DFT results

Formula; Symmetry; Functional; Result; expt.
MgSiO3 post-perovskite; Cmcm; r²SCAN; volume 8.1 Å³/atom; MgSiO3 (Pbca): volume 10.42 Å³/atom (diffraction)
orthorhombic Y2BaS4; Pnma; r2SCAN, averaged at 300 K, over all directions; mean hole mass 1.03 mₑ; -